C20H20N4 (P-1): calculated and measured properties

Volume
- measured: 9.45 Å³/atom (123 K, diffraction)
- calculated, r2SCAN+rVV10: 9 Å³/atom